First-principles data

Li1 Mn1 O4 P1 (Pc) | r²SCAN+U | volume 12.6 A^3/atom; vs experiment: Li1 Mn1 O4 P1 (Pnma): volume = 10.81 Å³/atom (diffraction)
NaC4N3 (Pmmn) | DFT (r2SCAN) | volume 16.8 A^3/atom
B3 Fe1 Mn2 Nb3 (Cmcm) | DFT (r2SCAN) | volume 12.1 A^3/atom
Ba1 Br3 Cs1 (Cmcm) | HSEsol | volume 42.1 A^3/atom
Cs1 Ir1 O4 (C2/c) | DFT (r2SCAN) | volume 21.1 A^3/atom
Be1 Hf1 Si1 (P63/mmc) | DFT (r2SCAN) | volume 14.0 A^3/atom
Ba3 Co3 La2 Te4 (R-3m) | DFT (r2SCAN) | volume 33.6 A^3/atom
LuAuSb (P63/mmc) | DFT (r2SCAN) | volume 23.9 A^3/atom
Hf1 Mn3 Rh4 (Im-3m) | DFT (r2SCAN) | volume 14.8 A^3/atom
B5 Na3 O9 (C2) | DFT (r2SCAN) | volume 11.3 A^3/atom
Mg2(BH4)3H (R32) | DFT-PBE | volume 15.7 A^3/atom
Br3 Cs1 In1 (P21/c) | r²SCAN+rVV10 | volume 36.9 A^3/atom
Al1 B2 Mg2 (P-6m2) | DFT (r2SCAN) | volume 13.4 A^3/atom
Fe1 Pt2 V1 (P4/mmm) | DFT-PBE | volume 14.1 A^3/atom
Ra2MnCl6 (R-3) | r²SCAN+U | volume 27.9 A^3/atom
LiBrO3 (Pnma) | DFT (r2SCAN) | volume 11.7 A^3/atom